DFT results

[DFT (LDA)] CaGeAs₂ [I-42d]: volume = 24.1 Å^3/atom
[hybrid DFT (HSE06)] TiHfSi [P-62m]: volume = 17.1 Å^3/atom
[vdW-DF3-opt1] ordered Hg₀.₅Cd₀.₅Te [P3m1]: volume = 30.0 Å^3/atom
[PET-OMAD-S (machine-learned potential)] NbTa₂V₃C₆ [P-3m1]: volume = 9.9 Å^3/atom
[DFT (LDA)] Co2Al3Si [Pn-3m]: volume = 13.7 Å^3/atom
[DFT (r2SCAN)] MgCd2ZnSe4 [Pm], at 1 GPa: volume = 26.2 Å^3/atom
[PBEsol+D3(BJ)-ATM] Ga₂MgTe₄ [P-42m]: volume = 30.0 Å^3/atom
[MS1] WYBaNaO₆ [F-43m]: volume = 14.5 Å^3/atom
[DFT-PBEsol] AlSc₂Y₃N₆ [P3m1]: volume = 12.2 Å^3/atom
[SevenNet-l3i5 (machine-learned potential)] Rb₂AsOF₅ [I4mm], +0.5% isotropic strain within the (110) plane: volume = 19.1 Å^3/atom
[DFT-PBEsol] molybdic anhydride (MoO₃) [P6₃]: volume = 12.1 Å^3/atom [lab value: MoO3 (Pnma): volume 12.68 Å³/atom (diffraction)]
[DFT-PBEsol] In8PAs3Sb4 [R3m]: volume = 31.0 Å^3/atom
[DFT (r2SCAN)] VGe [Cm], under an applied pressure of 3 GPa: volume = 15.0 Å^3/atom
[PET-OMat-S (machine-learned potential)] Rh₂Sc₃ [P-3m1]: volume = 19.8 Å^3/atom
[mBEEF] Cu₃CaSi [I4mm]: volume = 16.4 Å^3/atom
[PET-OMat-S (machine-learned potential)] CuRuY [Imma], -2% isotropic strain within the (001) plane: volume = 16.9 Å^3/atom